Ag4CaBa3Se2Te2F4 (I4mm), +0.8% biaxial strain parallel to (001) | HSE06 | unit-cell edge length a: 6.253 Å | c-axis lattice parameter: 18.94 Å | calculated density: 6.156 g/cm³ | nearest-neighbor distance averaged over all atoms: 2.636 Å | shortest Ag–neighbor distance in the first coordination shell: 2.775 Å | distance from Ag to its farthest first-shell neighbor: 3.184 Å
Ni4RhFe (Amm2) | BEEF-vdW | N(E) within ~0.2 eV of EF: 0.935 states/eV per atom | spin polarisation in the vicinity of the Fermi level: -61.77 % | maximum local spin moment: 2.831 Bohr magnetons
CoNiGe2Si2 (R3m), at 5 GPa | r2SCAN | theoretical E_gap: 0.00 eV
In2AsAl2P5 (I-4m2) | PBEsol | lowest q = 0 optical phonon frequency ν_opt (minus sign if imaginary): 49.49 cm^-1
Co4Cu2AgIr (P3m1) | MACE-MPA-0 (machine-learned potential) | isotropic shear modulus μ (Hill approximation): 43.91 GPa | isotropic Young's modulus in the Voigt–Reuss–Hill (VRH) scheme: 119.6 GPa | C11: 213.1 GPa | C12: 137.0 GPa | C13: 84.15 GPa | C33: 263.9 GPa
Sn2VMo2S10 (P-3m1) | rVV10 | volume per atom: 20.4 Å3/atom
Al3In2Sc2As7 (Cm) | PET-OMat-S (machine-learned potential) | lowest q = 0 optical phonon frequency ν_opt (minus sign if imaginary): 29.28 cm^-1
ScZn2LiO4 (I-42m) | PBEsol | volume per atom: 11.9 Å3/atom
Ga2B2N3Sb (R3m) | r2SCAN | calculated density: 5.705 g/cm³ | nearest-neighbor distance averaged over all atoms: 1.747 Å | unit-cell edge length a: 3.209 Å | c-axis lattice parameter: 31.82 Å | mean distance d_avg of the 3 nearest atoms from the Sb site: 2.163 Å
SnC (R-3m), on the lattice of GeC | PBEsol+D3(BJ)+SOC | N(E) within ~0.2 eV of EF: 0.132 states/eV per atom
ScHfFeGe2 (C2/m) | PBEsol | bulk elastic modulus: 144 GPa
kyanite (Al2SiO5), -1% biaxial strain parallel to (001) | HSE06+BSE | BSE refractive index at 589 nm: 1.749 [expt.: unstrained Al2SiO5 (kyanite, P-1): refractive index = 1.72 (at 589 nm)]
GaPtLaN (P4/nmm), under uniaxial strain of +1.2% in the [100] direction | SCAN | N(E) within ~0.2 eV of EF: 0.300 states/eV per atom
Co2Pt2Cu3 (C2/m), -0.75% biaxial strain in the (001) plane | PBEsol+DMFT | long-time d-shell moment in the paramagnet (maximum over sites): 1.265 Bohr magnetons | maximum instantaneous local moment of a d shell: 1.742 Bohr magnetons | quasiparticle mass renormalisation: 3.206
Sn8Au2Pd3Ni (Pm) | PET-OMat-S (machine-learned potential) (remark: without LO-TO splitting) | top zone-centre optical mode: 183 cm^-1
hcp cadmium, pressure: 1.5 GPa | r2SCAN (remark: doubtful: the k-mesh, or the interpolation on it, may be too coarse) | volume per atom: 21.0 Å3/atom [expt.: Cd (P63/mmc) at ambient pressure: volume = 21.59 Å³/atom (diffraction)]
IrZrSi (P-62m) | r2SCAN | volume per atom: 16.0 Å3/atom
NiRu2Ge2 (I4mm) | PBEsol | volume per atom: 12.9 Å3/atom
Hf4Se2TeS5 (Cm) | SCAN+rVV10 | formation energy per atom: -1.61 eV/atom
zinc blende gallium antimonide (F-43m), -2.4% biaxial strain parallel to (001) | optB88-vdW | E_strained − E_unstrained: 8.685 meV/atom | mean biaxial stress (tension positive): -2.010 GPa
Sn4C2AsSe (P-6m2) | GAM | formation energy per atom: 0.89 eV/atom
MgBi2O4 (C2/m) | HSE06 | mean distance d_avg of the 6 nearest atoms from the Mg site: 2.187 Å
La6O6SeS2 (P-31m) | HSE06 | theoretical E_gap: 3.86 eV
Cr2Ta2C3 (C2/m) | HSE06 | Debye characteristic temperature from elastic data: 601.1 K
Ti2HfC4 (Immm) | SCAN+rVV10 | theoretical E_gap: 0.00 eV
PoBiBr (P3m1) | MS1 | theoretical lowest direct bandgap: 0.759 eV
platinum disulfide (P21/c) | r2SCAN+rVV10 | theoretical lowest direct bandgap: 1.716 eV
W2TaC2 (P63/mmc) | PET-OMat-S (machine-learned potential) | volume per atom: 12.7 Å3/atom
NiRu3W2 (Cm), -1.2% biaxial strain parallel to (100) | PET-MAD-S 1.6 (machine-learned potential) | volume per atom: 13.8 Å3/atom
As7PS12 (Pm) | rev-vdW-DF2 | formation energy per atom: -0.21 eV/atom
As2S3 (P-1), +1.5% uniaxial strain along [010] | HSE06+D3 | theoretical lowest direct bandgap: 3.105 eV | E_strained − E_unstrained: 0.367 meV/atom | σ (uniaxial, tension positive): 0.277 GPa [expt.: unstrained As2S3 (phase not stated): smallest direct gap = 2.8 eV (single crystal, absorption)]
AgRh7 (Fm-3m), +2.4% biaxial strain in (001), no Poisson relaxation | optB86b-vdW | N(E) within ~0.2 eV of EF: 1.723 states/eV per atom